Simulation summary

| formula | symmetry | method | atomic volume [Å^3/atom] | observed |
|---|---|---|---|---|
| STO | P4mm, #99 | SevenNet-0 (machine-learned potential) | 12.4 | SrTiO3 (Pm-3m): volume = 11.85 Å³/atom (diffraction) |
| Hf3TaWC5 | Imm2, #44 | GGA-PBEsol | 11.5 | - |
| lonsdaleite (carbon) | - | SCC-DFTB+LJ (tight binding) | 5.8 | volume = 5.56 Å³/atom (diffraction) |
| As2S3 | P21/c | SevenNet-0+D3(BJ) (machine-learned potential) | 21.2 | volume = 23.14 Å³/atom (diffraction) |
| HfZrS4 | C2/m | rev-vdW-DF2 | 22.2 | - |
| NbSnS3Se | Cm, #8 | r²SCAN+D3(BJ) | 23.1 | - |
| Mg3Ag5 | C222, #21 | DFT-LDA | 16.6 | - |
| cubic silver(I) oxide | - | GGA-PBEsol | 17.3 | volume = 17.98 Å³/atom (diffraction) |
| TiPtSi2 | Pmn21, #31 | PET-OMAD-S (machine-learned potential) | 15.1 | - |
| Pb3Ge3Si4 | Cm, #8 | PET-MAD-S 1.6 (machine-learned potential) | 27.0 | - |
| cesium hexafluorozirconate | P-3m1, #164 | SevenNet-0+D3(BJ) (machine-learned potential) | 20.1 | volume = 19.81 Å³/atom (diffraction) |
| SnSi3Ge4 | P-43m | GGA-PBEsol | 22.9 | - |
| chromium mononitride | P-6m2, #187 | PET-OMat-S (machine-learned potential) | 8.1 | CrN (Fm-3m): volume = 8.92 Å³/atom (diffraction) |
| Ru2RhCo2 | R3m, #160 | GGA-PBEsol | 12.3 | - |
| Zr3S4Se2 | C2/m, #12 | DFT-LDA | 22.0 | - |
| FeCu | P4/mmm, #123 | MACE-MPA-0 (machine-learned potential) | 12.0 | - |
| Al2NiAg | P2/m, #10 | GGA-PBE | 14.6 | - |
| FeNiSe2 | P-3m1, #164 | GGA-PBEsol | 14.3 | - |
| CdHgSe2 | P3m1, #156 | PET-OMat-S (machine-learned potential) | 30.4 | - |
| BaScAlB2O7 | R3 | r²SCAN | 16.1 | - |
| AlCu | P21/m, #11 | MACE-MPA-0 (machine-learned potential) | 13.8 | AlCu (C2/m): volume = 14.03 Å³/atom (diffraction) |
| YHfTi2 | Pmm2, #25 | PET-OMat-S (machine-learned potential) | 22.2 | - |
| rhombohedral antimony | R-3m, #166 | PET-MAD-S 1.6 (machine-learned potential) | 31.7 | volume = 29.96 Å³/atom (4 K, diffraction) |
| Cd3CoSe4 | Amm2, #38 | GGA-PBE | 27.6 | - |
| LuScGe2O7 | C2, #5 | MACE-MPA-0 (machine-learned potential) | 13.2 | - |
| InAlO3 | R3c, #161 | r²SCAN | 10.2 | - |
| Sn2Si3Ge5 | C2 | PET-OMat-S (machine-learned potential) | 24.7 | - |
| ScAlMgO4 | R3m, #160 | GGA-PBEsol | 10.8 | - |
| boron nitride | F-43m, #216 | r²SCAN | 5.9 | volume = 5.91 Å³/atom (diffraction) |
| zinc-blende InP | F-43m | PBE+D3(BJ) | 26.0 | volume = 25.41 Å³/atom (diffraction) |
| NaAgSc2Te2Se2 | P4/mmm | PET-MAD-S 1.6 (machine-learned potential) | 24.2 | - |
| palladium(II) sulfide | P42/mmc, #131 | revTPSS | 18.7 | PdS (P42/m): volume = 17.07 Å³/atom (diffraction) |